Simulation summary

Ba2IrPtS6 in Fm-3m; MS0; mean atomic volume 22.2 A^3/atom
hexagonal Na2AgCuTe2 in P-6m2; r2SCAN50; mean atomic volume 24.9 A^3/atom
tetragonal U2Fe2Ga in P4/mbm; DFT (LDA); mean atomic volume 15.5 A^3/atom
monoclinic Ba2LaTaO6 in C2/m; hybrid DFT (HSE06); mean atomic volume 16.1 A^3/atom
rhombohedral Ag6SbPTe6 in R3m; MACE-MPA-0 (machine-learned potential); mean atomic volume 29.3 A^3/atom
monoclinic NiPtBi3 in P21/m, -1.5% axial strain in the [001] direction; PET-OMAD-S (machine-learned potential); mean atomic volume 22.9 A^3/atom
trigonal Zr2TiS2Se4 in P3m1; r2SCAN+rVV10; mean atomic volume 23.5 A^3/atom
monoclinic Ti4Mo3 in Cm, (010) biaxial strain, ε = +1%; PET-MAD-S 1.6 (machine-learned potential); mean atomic volume 16.6 A^3/atom
stannite-type Cu2ZnSiTe4, (110) biaxial strain, ε = +1.5%; DFT (PBEsol); mean atomic volume 26.4 A^3/atom
orthorhombic Ni2CuTi5 in Imm2; HSE03; mean atomic volume 14.3 A^3/atom
C40 NbSi2 in P6422; DFT (r2SCAN); mean atomic volume 14.6 A^3/atom; vs experimental value: volume = 14.60 Å³/atom (diffraction)
CsZnP in P-6m2, -1.6% uniaxial strain along [1-100]; DFT (r2SCAN); mean atomic volume 28.0 A^3/atom
PdNb2Se6 in C2/m, -1.5% biaxial strain in the (100) plane; rev-vdW-DF2; mean atomic volume 21.2 A^3/atom
orthorhombic Ge3SeTe2 in Pmmn, -2.4% axial strain in the [100] direction; BEEF-vdW; mean atomic volume 27.5 A^3/atom
triclinic PbSnS2 in P-1; rev-vdW-DF2; mean atomic volume 25.2 A^3/atom
BaCu2Al in R-3m; optB88-vdW+U; mean atomic volume 23.0 A^3/atom